Calculated properties

Formula, Symmetry, System, Functional, Remark, Result, experimental value
stannic selenide, -, "ultrathin sheet, +1.2% in-plane biaxial strain", PBE, -, strain energy Es 2.716 meV per atom; average in-plane stress (tensile positive) 0.830 N/m, -
InCdS2Br, "C2/m, No. 12", -, PBE, -, bulk modulus B 37 GPa, -
iron platinum, "Pm-3m, No. 221", -, WC, not the ground state, electronic density of states near the Fermi level (within about 0.2 eV) 1.398 states/eV per atom; average band velocity magnitude at EF 3.118 10⁵ m/s; spin polarization around the Fermi energy -79.75 %; maximum atom-resolved spin moment 3.025 μ_B, "FePt (P4/mmm): ordered moment 2.8 μB (for Fe, by neutron diffraction, on a bulk sample)"
Mn-Fe-Co compound MnFeCo2, "P4/mmm, No. 123", -, PBE, -, formation energy -0.06 eV per atom, -